Calculated properties

crystal, space group, case, theory, calculated band gap [eV], measured
A15 Ta3Au, -, +0.5% uniaxial strain along [001], LAK, 0.00, "unstrained Ta3Au (A15, Pm-3n): band gap = 0 eV (a metal, no gap)"
LuFBr2, "Immm, orthorhombic", -, DFT-LDA, 3.44, -
Rb2MnI4, I4/mmm, -0.75% biaxial strain in the (001) plane, hybrid DFT (HSE06), 3.63, -
BaSbO3, "R-3, rhombohedral", -1.5% biaxial strain in the (11-20) plane, GW (G0W0@r2SCAN), 1.70, "unstrained BaSbO3 (breathing-distorted cubic perovskite, Fm-3m): smallest direct gap = 2.54 eV (powder, 300 K, diffuse reflectance spectroscopy)"
α-Bi2O3, -, -, evGW0@PBEsol, 3.23, "band gap = 2.85 eV (α, monoclinic)"
Mo2RuAg, "P4mm, tetragonal", -, hybrid DFT (HSE06), 0.00, -
RbCdYBr5Cl, P1, +1% uniaxial strain along [001], hybrid DFT (HSE06), 4.67, -
BTe, "R-3m, rhombohedral", -, DD-r2SCANH, 2.13, -